3R-molybdenum(IV) selenide [R3m, #160] (uniaxially strained by -2% along [0001]) was studied in vdW-DF-cx, where its hole mass (harmonic mean over directions) equals 0.904 m_e. In experiments on MoSe2 (phase not stated), the hole mass is 0.75 m_e (monolayer, spin-resolved, heavier of two spin-split valence bands).
Mo3Ir2NiSi3 [P3m1] (on the lattice of Mo3Co2NiSi3) was studied in r2SCAN, where its mean distance to the nearest neighbour equals 2.347 Å and its mean distance from the Ir site to its 8 nearest neighbours equals 2.468 Å.
Ga6O [R-3m, #166] was studied in r2SCAN, where its lowest optical phonon at the zone centre (negative if imaginary) equals 59.80 cm⁻¹.
Au2Nb [P6/mmm, #191] (+3% biaxial (0001) strain at constant perpendicular cell length) was studied in HSE06, where its theoretical band gap equals 0.00 eV.
C5H3Br2N [Fmm2] was studied in r2SCAN+rVV10, where its formation energy equals -0.03 eV/atom.
B2 AgCd (+2.25% (001) biaxial strain) was studied in WC, where its volume equals 18.2 Å³/atom. Experimentally, unstrained AgCd (Pm-3m) has a volume of 18.46 Å³/atom (diffraction).
Within r2SCAN, YTiPd6 [Pmm2] (on the lattice of YTiAu6) is found to have a mean distance to the nearest neighbour of 2.830 Å and a mean distance from the Pd site to its 12 nearest neighbours of 2.963 Å.
SnGeO4 [Cmmm] (+2.4% biaxial strain in the (100) plane) was studied in rigid-ion Morse (force field), where its volume equals 11.0 Å³/atom.
Within MACE-MPA-0 (machine-learned potential), Y2CrRu2 [Immm] (remark: doubtful: it relaxed to a cell whose proportions differ from the given one's by over 8%) is found to have a bulk modulus of 90 GPa.
Within MACE-MPA-0 (machine-learned potential), Al2DyIr [Cmcm, #63] (remark: not the ground state) is found to have a shear modulus (Hill average) of 43.51 GPa, a Young's modulus (Hill average) of 113.2 GPa, a Poisson's ratio (Hill average) of 0.301, a longitudinal speed of sound in a polycrystal of 4.144 km/s, a transverse speed of sound in a polycrystal of 2.212 km/s and an elastic Debye temperature of 275.3 K.
Within r2SCAN, Ti4ZnCd [Pmmn] is found to have a volume of 17.1 Å³/atom.
Within r2SCAN+D3(BJ), Mo3NbSe6Te2 [P3m1, #156] (+1.6% (0001) biaxial strain) (remark: doubtful: the average over energy may be far from the value at the Fermi level itself, and can even change the other way) is found to have a density of states within about 0.4 eV of the Fermi level of 0.238 states/eV per atom.
tellurium [R-3, #148] (external pressure of 2 GPa) was studied in sX-LDA, where its theoretical smallest direct gap equals 0.756 eV. When Te (P3221) at ambient pressure is measured, the band gap is 0.33 eV.
CoFe3Nb2 [R-3m, #166] was studied in MACE-MPA-0 (machine-learned potential), where its shear modulus (Hill average) equals 50.91 GPa, its Young's modulus (Hill average) equals 138.9 GPa, its elastic constant C11 equals 245.1 GPa, its elastic constant C12 equals 134.6 GPa, its elastic constant C13 equals 127.9 GPa and its elastic constant C33 equals 258.4 GPa.
La3FeAl2O9 [Cmmm] (+1.6% uniaxial strain along [010]) was studied in PBEsol (remark: doubtful), where its energy relative to the unstrained cell equals 2.620 meV/atom and its uniaxial stress, positive in tension equals 4.776 GPa.
In3Ga3Sb2As4 [P3m1] was studied in PET-MAD-S 1.6 (machine-learned potential), where its lowest optical phonon at the zone centre (negative if imaginary) equals 25.52 cm⁻¹.